DFT results

At the hybrid DFT (HSE06) level, Au2ScInS4 [P2221] (on the lattice of Ag2ScInS4) shows a calculated band gap of 2.2 eV.
At the r2SCAN+rVV10 level, stannite-type CuMn2InSe4 [I-42m] (+1% uniaxial strain along [110]) shows a calculated band gap of 1.2 eV.
At the r2SCAN+rVV10 level, IrMo4Al5 [P4/mmm] shows a calculated band gap of 0.0 eV.
According to rev-vdW-DF2, C16H6Cl2N4 [P21/c] (at 6 GPa) has a calculated band gap of 1.1 eV.
According to DFT (r2SCAN), La3Rh2CdGa2 [Amm2] has a calculated band gap of 0.0 eV.
According to HISS+SOC, Sc4NiPd2Zn [R-3m] has a calculated band gap of 0.0 eV.
According to r2SCAN+rVV10, Hf3Zr6Ti3Fe2Se4 [P31m] (at 3 GPa) has a calculated band gap of 0.0 eV.
At the hybrid DFT (HSE06) level, Sc3RhCu2Al3 [P-62m] shows a calculated band gap of 0.0 eV.
At the HSE06+D3 level, SiF4 [C2/c] (on the lattice of GeF4) shows a calculated band gap of 10.2 eV.
According to MGGAC, 3C-aluminium nitride (+1.5% shear strain between [110] and [001]) has a calculated band gap of 4.2 eV. Experiment gives unstrained AlN (zincblende, F-43m) a band gap of 5.4 eV (0 K).
According to r2SCAN+SOC, SrPd2AsP3 [Imm2] (+0.8% biaxial strain in the (010) plane) has a calculated band gap of 0.0 eV.
According to HISS, C2H4N2NiSe4 [P21/c] has a calculated band gap of 3.1 eV.
According to HISS, VCoGe2 [P4/nmm] (+1% biaxial strain in the (001) plane, other dimensions held) has a calculated band gap of 0.0 eV.
According to rev-vdW-DF2, PdSiS2Se [C2/m] has a calculated band gap of 1.0 eV.
At the SCAN level, Ti2AgAl3 [P63/mmc] shows a calculated band gap of 0.0 eV.
According to rSCAN, LiAlZr2O6 [Pmm2] has a calculated band gap of 2.7 eV.
According to hybrid DFT (HSE06), MgCuAgZn6 [Cm] (+1.5% biaxial strain in the (010) plane, other dimensions held) has a calculated band gap of 0.0 eV.
According to HSE12s, Be2Hf [P6/mmm] has a calculated band gap of 0.0 eV.
According to hybrid DFT (HSE06), Sr2Sc2O5 [P4/mmm] (-3% uniaxial strain along [100]) has a calculated band gap of 3.6 eV.
According to DFT (r2SCAN), CoPd4In3 [P2/m] (+0.8% biaxial strain in the (001) plane) has a calculated band gap of 0.0 eV.
At the HSE06@PBE level, AlGa3P2As2 [Cm] (at 3 GPa) shows a calculated band gap of 1.9 eV.
According to hybrid DFT (HSE06), YHfIr2 [P4/mmm] has a calculated band gap of 0.0 eV.
According to MN15-L, VNbTiRu3 [P4mm] has a calculated band gap of 0.0 eV.
According to hybrid DFT (HSE06), K2HgCl4 [C2/m] has a calculated band gap of 3.7 eV.
According to B3LYP, chalcopyrite zinc silicon diarsenide [I-42d] has a calculated band gap of 2.3 eV. When it is measured, the band gap is 1.74 eV (chalcopyrite, 300 K).
According to r2SCAN50, chalcopyrite silver gallium diselenide (+1.12% shear strain between [001] and [110]) has a calculated band gap of 3.9 eV. In the lab, unstrained AgGaSe2 (I-42d) shows a band gap of 1.8 eV (powder, optical band gap).
At the DFT (PBEsol) level, K2Cu2STe [Amm2] (on the lattice of Rb2Cu2STe) shows a calculated band gap of 1.3 eV.
According to DFT (r2SCAN), AlB5N6 [P3m1] (-3.6% biaxial strain in the (10-10) plane, other dimensions held) has a calculated band gap of 3.8 eV.
At the HSE06+D3(BJ) level, C22H14N2 [P21/c] (at 2 GPa) shows a calculated band gap of 2.7 eV.
According to rev-vdW-DF2, Lu2S3 [R-3m] (+2% biaxial strain in the (0001) plane, other dimensions held) has a calculated band gap of 2.1 eV. Experimentally, unstrained Lu2S3 (R-3c) has a band gap of 3.2 eV.
According to MS-PBEl, Au2Cu3NiGa2 [Amm2] has a calculated band gap of 0.0 eV.
At the DFT (r2SCAN) level, Hf2TiN [Cmmm] shows a calculated band gap of 0.0 eV.